DFT results

According to PBEsol, AlGa₃N₄ (Amm2, #38) has a theoretical band gap of 2.20 eV. Measurements on Al0.25Ga0.75N (alloy, amorphous) find an optical gap of 4.1 eV (film, from transmission cutoff near 300 nm, UV-visible transmission).

At the LDA level, antiperovskite Sc3InB (Pm-3m) (at 12 GPa) shows a V/N of 17.3 Å³/atom. As measured, Sc3InB (Pm-3m) at ambient pressure has a volume of 18.96 Å³/atom (diffraction).

At the PET-OMat-S (machine-learned potential) level, AuAg (R-3m) shows a V/N of 17.8 Å³/atom.

At the revPBE+D3(BJ) level, Mg₃O₄Zn (P4/mmm, #123) shows a theoretical band gap of 2.87 eV.

According to AM05, SeTe₂Zn₃ (P3m1, #156) has a formation energy per atom of -0.48 eV per atom.

At the PET-OMAD-S (machine-learned potential) level, ReTiV (Imma, #74) shows a lowest optical-branch frequency at the BZ center (negative for an imaginary mode) of 135.2 cm^-1.

According to GW (G0W0@PBE), AlGaIn₂N₄ (Pm, #6) has a theoretical minimum direct band gap of 1.142 eV.

According to MACE-MPA-0 (machine-learned potential), CaC2-type BaO₂ (+2% biaxial strain in the (110) plane) has a V/N of 17.9 Å³/atom. Experimentally, unstrained BaO2 (I4/mmm) has a volume of 16.33 Å³/atom (diffraction).